We ran hybrid DFT (HSE06) on FeRh$_2$Al$_3$ in P4/mmm, tetragonal and found that its volume is 12.5 Å^3/atom.
When VPt2S6 in R-3 (spins ferromagnetic) is calculated with rVV10, the volume is 19.0 Å^3/atom.
We ran MACE-MPA-0 (machine-learned potential) on alpha-Ga4GeO8 in C2/m (-3% uniaxial strain along [010]) and found that its volume is 11.2 Å^3/atom. Experimentally, unstrained Ga4GeO8 (C2/m) has a volume of 10.84 Å³/atom (diffraction).
We ran DFT (PBEsol) on B1 yttrium monoselenide (+0.8% strain applied along the [001] axis) and found that its volume is 23.1 Å^3/atom. Experimentally, unstrained YSe (Fm-3m) has a volume of 23.19 Å³/atom (diffraction).
We ran DFT (PBEsol) on NbW$_2$Al in I4/mmm, tetragonal and found that its volume is 15.8 Å^3/atom.
When Mg$_3$Pd$_3$P$_4$ in P$\bar{4}$3m, cubic is calculated with DFT (LDA), the volume is 18.2 Å^3/atom.
When GaCdBi2 in Fm-3m is calculated with rMS-RPBEl, the volume is 26.2 Å^3/atom.
When InB4N3P2 in R3m is calculated with DFT (PBEsol), the volume is 10.0 Å^3/atom.
We ran DFT (r2SCAN) on In$_7$Te$_{10}$ in R32, rhombohedral ((0001) biaxial strain, ε = +0.75%) and found that its volume is 38.5 Å^3/atom. As measured, unstrained In7Te10 (R32) has a volume of 35.52 Å³/atom (diffraction).
When CdZn3Se3Te in Imm2 is calculated with DFT (r2SCAN), the volume is 25.6 Å^3/atom.
When Mg$_2$YPO$_6$ in R3, rhombohedral is calculated with rSCAN, the volume is 10.2 Å^3/atom.
We ran DFT (PBEsol) on FeCd2SeTe2 in C2/m (remark: doubtful: the cells may differ in a second way, such as a distortion that only some of them made, so their differences needn't come from the stated change) and found that its volume is 23.6 Å^3/atom.
We ran PET-OMAD-S (machine-learned potential) on Mg$_2$Sn$_2$HgTe$_5$ in Cm, monoclinic and found that its volume is 28.1 Å^3/atom.
When Au5NiAs in P4/mmm is calculated with DFT (PBEsol), the volume is 17.3 Å^3/atom.
We ran DFT (r2SCAN) on Mg2ZnHg4Te7 in R3m and found that its volume is 34.0 Å^3/atom.
We ran DFT (r2SCAN) on BaCdAsF in P4/nmm, tetragonal and found that its volume is 23.5 Å^3/atom.
When C15 LaNi2 in Fd-3m is calculated with DFT (r2SCAN), the volume is 16.3 Å^3/atom. In experiments on it, the volume is 16.29 Å³/atom (diffraction).
We ran DFT (r2SCAN) on GaAl$_2$P$_3$ in P3m1, trigonal and found that its volume is 20.4 Å^3/atom.
When CrGaF6 in P-3 is calculated with DFT (r2SCAN), the volume is 11.5 Å^3/atom.
We ran HSE06+D3(BJ) on C$_{12}$H$_6$Te$_6$ in C2/c, monoclinic and found that its volume is 16.9 Å^3/atom.
When Sc$_2$ZrO in P6$_3$/mmc, hexagonal is calculated with DFT (LDA), the volume is 16.3 Å^3/atom.
When WRhNi$_2$ in I4/mmm, tetragonal ((100) biaxial strain, ε = -0.5%) is calculated with DFT (r2SCAN), the volume is 12.4 Å^3/atom.
When TaMnSe$_5$ in P2$_1$/m, monoclinic (FM state) is calculated with BEEF-vdW, the volume is 23.7 Å^3/atom.
When LaCrRh$_6$ in P4/mmm, tetragonal is calculated with MS0, the volume is 15.0 Å^3/atom.
We ran DFT (r2SCAN) on SrCu in P6$_3$/mmc, hexagonal and found that its volume is 31.1 Å^3/atom.
When Al$_2$GaS$_3$ in C2/m, monoclinic is calculated with rev-vdW-DF2, the volume is 22.0 Å^3/atom.
When Hf$_2$In$_2$C in R$\bar{3}$m, rhombohedral is calculated with rMS-RPBEl, the volume is 19.4 Å^3/atom.
When NbAu$_4$ in I4/mmm, tetragonal is calculated with PBEsol+SOC, the volume is 16.9 Å^3/atom.
We ran r2SCAN+D3(BJ) on C$_8$H$_{20}$AsLiO$_4$ in C2/c, monoclinic (under 6 GPa) and found that its volume is 6.9 Å^3/atom.
When MnCo2Ni5 in Cmmm is calculated with MACE-MPA-0 (machine-learned potential), the volume is 11.2 Å^3/atom.
When tetragonal MgSnBi2 in I-42d (at a pressure of 3 GPa) is calculated with DFT (PBEsol), the volume is 34.5 Å^3/atom.
We ran DFT (PBEsol) on Pb$_4$ZnSe$_2$Te$_3$ in I4mm, tetragonal and found that its volume is 29.5 Å^3/atom.